Simulation summary

formula; space group; measured; method; a-axis length [Å]; unit cell dimension c [Å]; volumetric mass density [g/cm3]; ⟨dNN⟩ [Å]; minimum nearest-neighbour distance [Å]
TiCrP; P-62m; a = 6.4, c = 3.29 Å (diffraction); PBEsol; 6.344; 3.200; 5.843; 2.379; 2.270